Computed values

According to DFT-LDA, tetragonal potassium niobium oxide (KNbO3) (#99) (+2.25% biaxial strain in the (001) plane) has a volume of 12.8 Å³ per atom. In experiments on unstrained KNbO3 (P4mm), the volume is 12.98 Å³/atom (diffraction).